First-principles data

Q: What does PET-OMAD-S (machine-learned potential) give for YRhH6 in No. 166?
A: The lowest optical phonon frequency at Γ (imaginary shown as negative) is 29.23 cm^-1.

Task: estimate the r2SCAN+rVV10 result for Cu2CrS4 in No. 111 (ε_biax = +2% in the (001) plane).
Answer: out-of-plane strain ε⊥ for the (001) orientation -1.058 %

Q: What does DFT-PBEsol give for Ti2NbBi in P4/mmm?
A: The lowest optical phonon frequency at Γ (imaginary shown as negative) is 117.5 cm^-1.

Q: What does PET-OMAD-S (machine-learned potential) give for MgHf2 in No. 12?
A: The V/N is 22.0 A^3/atom.

Task: estimate the DFT-PBEsol result for CoBi in No. 194.
Answer: crystal density 12.33 g/cc, average nearest-neighbour interatomic distance 2.636 Å, unit cell dimension a 3.985 Å, lattice parameter c 5.248 Å and mean distance d_avg of the 6 nearest atoms from the Bi site 2.648 Å

Q: What does DFT (r2SCAN) give for MgK2ZnH6 in No. 225?
A: The direction-averaged hole mass mh (harmonic mean) is 0.504 m₀ and the maximum zone-centre phonon frequency ω_max of the modelled cell is 1381 cm^-1.

Task: estimate the B1WC result for Na3ClF2 in No. 164.
Answer: computed smallest valence-to-conduction band gap at the same k-point 5.297 eV

Task: estimate the rigid-ion Morse (force field) result for theta-Al2O3 (-1.5% strain applied along the [010] axis).
Answer: energy relative to the unstrained structure 2.011 meV per atom and applied uniaxial stress (σ > 0 for tension) -4.891 GPa

Task: estimate the DFT-PBEsol result for CuNb2Sb3 in No. 115.
Answer: bulk elastic modulus 135 GPa

Q: What does DFT-PBEsol give for BeAg2SiTe4 in No. 82?
A: The me* is 0.25 m₀.

Task: estimate the DFT-PBEsol result for β-Al2TiO5 (+1.2% strain applied along the [010] axis).
Answer: V/N 10.2 A^3/atom

Q: What does hybrid DFT (HSE06) give for delafossite PdCoO2 (remark: without LO-TO splitting)?
A: The highest Γ-point phonon frequency is 754 cm^-1.
Experiment gives PdCoO2 (R-3m) a highest zone-centre phonon of 730 cm⁻¹ (delafossite, single crystal).